DFT results

* cubic ZnCo2Ga in Fm-3m, cubic: r²SCAN lattice constant a 5.672 Å, density 9.206 g/cm³, mean distance to the nearest neighbour 2.456 Å
* tetragonal PdPtB2 in I-4m2, tetragonal, at 4.5 GPa: r²SCAN lattice constant a 3.798 Å, lattice constant c 7.319 Å, density 10.16 g/cm³, mean distance to the nearest neighbour 1.909 Å, mean distance from the Pd site to its 4 nearest neighbours 2.143 Å
* trigonal HfSnS4 in P3m1, trigonal, +0.75% biaxial strain in the (0001) plane: r2SCAN+D3(BJ) lattice constant a 3.666 Å, lattice constant c 11.84 Å, density 5.127 g/cm³, mean distance to the nearest neighbour 2.557 Å, shortest distance from S to its first shell of neighbours 2.544 Å, longest distance from S to its first shell of neighbours 2.571 Å
* wurtzite aluminum antimonide, -0.75% biaxial strain in the (0001) plane: r²SCAN lattice constant a 4.327 Å, lattice constant c 7.207 Å, density 4.228 g/cm³, mean distance to the nearest neighbour 2.662 Å, shortest distance from Sb to its first shell of neighbours 2.662 Å, longest distance from Sb to its first shell of neighbours 2.683 Å [measured: unstrained AlSb (sphalerite, F-43m): density = 4.218 g/cm³]
* monoclinic Ca2SnGeSe4 in P2/m, monoclinic, -2.25% biaxial strain in the (001) plane: r²SCAN lattice constant a 7.074 Å, lattice constant b 4.080 Å, lattice constant c 7.386 Å, density 4.827 g/cm³, mean distance to the nearest neighbour 2.915 Å, shortest distance from Ca to its first shell of neighbours 2.905 Å
* tetragonal CsK2AsO4 in I-42m, tetragonal, at 2.5 GPa: r²SCAN lattice constant a 6.313 Å, lattice constant c 7.598 Å, density 3.838 g/cm³, mean distance to the nearest neighbour 2.098 Å, change in volume -5.982 %
* Sn3ZnO4 in Amm2: HSE06+D3 lattice constant a 3.880 Å, lattice constant b 7.419 Å, lattice constant c 9.671 Å, density 5.791 g/cm³, mean distance to the nearest neighbour 2.092 Å, shortest distance from Zn to its first shell of neighbours 1.988 Å
* Na3Mg2BiO6 in C2/m: r²SCAN lattice constant a 5.426 Å, lattice constant b 9.402 Å, lattice constant c 5.700 Å, density 5.086 g/cm³, mean distance to the nearest neighbour 2.188 Å, β of the conventional cell 108.4 °
* monoclinic ruthenium tetroxide (RuO4) in C2/c, monoclinic: HSE06+D3 lattice constant a 9.405 Å, lattice constant b 4.512 Å, lattice constant c 8.625 Å, density 3.349 g/cm³, mean distance to the nearest neighbour 1.670 Å, β of the conventional cell 116.6 ° [measured: density = 3.29 g/cm³ (monoclinic, 298 K)]
* C15 TaV2 in Fd-3m, cubic: r²SCAN lattice constant a 7.101 Å, density 10.49 g/cm³, mean distance to the nearest neighbour 2.655 Å, shortest distance from Ta to its first shell of neighbours 2.944 Å, longest distance from Ta to its first shell of neighbours 3.075 Å [measured: a = 7.16 Å (diffraction)]
* rhombohedral InGa2BAs4 in R3m, rhombohedral: r²SCAN lattice constant a 3.940 Å, lattice constant c 39.08 Å, density 5.355 g/cm³, mean distance to the nearest neighbour 2.341 Å
* orthorhombic BaCu4As2 in Cmmm, orthorhombic, at 5 GPa: r²SCAN lattice constant a 4.020 Å, lattice constant b 14.90 Å, lattice constant c 4.051 Å, density 7.408 g/cm³, mean distance to the nearest neighbour 2.509 Å, shortest distance from Cu to its first shell of neighbours 2.367 Å
* tetragonal CoNi5 in P4/mmm, tetragonal, +1.6% uniaxial strain along [110]: r²SCAN lattice constant a 2.463 Å, lattice constant c 10.48 Å, density 9.206 g/cm³, mean distance to the nearest neighbour 2.448 Å, shortest distance from Ni to its first shell of neighbours 2.440 Å, longest distance from Ni to its first shell of neighbours 2.489 Å
* Cu2In in Cmcm: r²SCAN lattice constant a 8.805 Å, lattice constant b 4.741 Å, lattice constant c 4.304 Å, density 8.942 g/cm³, mean distance to the nearest neighbour 2.581 Å, shortest distance from In to its first shell of neighbours 2.697 Å
* SnSe2 in I-42d: HSE06 lattice constant a 6.241 Å, lattice constant c 10.33 Å, density 4.566 g/cm³, mean distance to the nearest neighbour 2.541 Å, shortest distance from Se to its first shell of neighbours 2.541 Å, longest distance from Se to its first shell of neighbours 2.541 Å [measured: SnSe2 (trigonal, P-3m1): density = 6.01 g/cm³]
* hexagonal Sr2Ag6AlGa3 in P-6m2, hexagonal: PBEsol lattice constant a 5.728 Å, lattice constant c 8.506 Å, density 7.272 g/cm³, mean distance to the nearest neighbour 2.791 Å